r²SCAN gives Mg1 Pd14 Sb1 (P4/mmm) a theoretical bandgap energy of 0.0 eV.

HSE predicts that Se3 Tb2 (Pnma) (remark: 4f levels left out) has a theoretical bandgap energy of 0.9 eV.

HSE predicts that La2 Mo1 O6 (I-42m) has a theoretical bandgap energy of 5.0 eV. Measurements on La2 Mo1 O6 (I-42m) find a band gap of 3.65 eV (powder, absorption edge from reflection spectrum).

HSE predicts that Al2 C1 S1 (R-3m) has a theoretical bandgap energy of 3.3 eV.

r²SCAN predicts that B1 C1 Mo1 Ta1 (Cmcm) has a theoretical bandgap energy of 0.0 eV.

GW (G0W0 from HSE06) predicts that B20 RuGe (start: HSE06) has a theoretical bandgap energy of 0.5 eV. Measurements on RuGe (P213) find a band gap of 0.15 eV (B20 cubic, ceramic, electrical resistivity).

DD-r2SCANH gives ordered K0.5Na0.5S (P-62m) a theoretical bandgap energy of 3.6 eV.

r2SCANh gives rocksalt YbO (without spin polarization) a theoretical bandgap energy of 0.0 eV. Experimentally, YbO (Fm-3m) has a band gap of 0.25 eV (film, optical absorption).

HSE predicts that B1 BaS has a theoretical bandgap energy of 3.1 eV. When it is measured, the band gap is 3.8 eV (rock salt, indirect).

r²SCAN predicts that Tl2PbBi (P4mm) has a theoretical bandgap energy of 0.0 eV.

r2SCAN+rVV10 predicts that Ca2Al2O5 (Ima2) has a theoretical bandgap energy of 4.3 eV.

HSEsol gives Mg8Hg3CdSe12 (P1) a theoretical bandgap energy of 2.3 eV.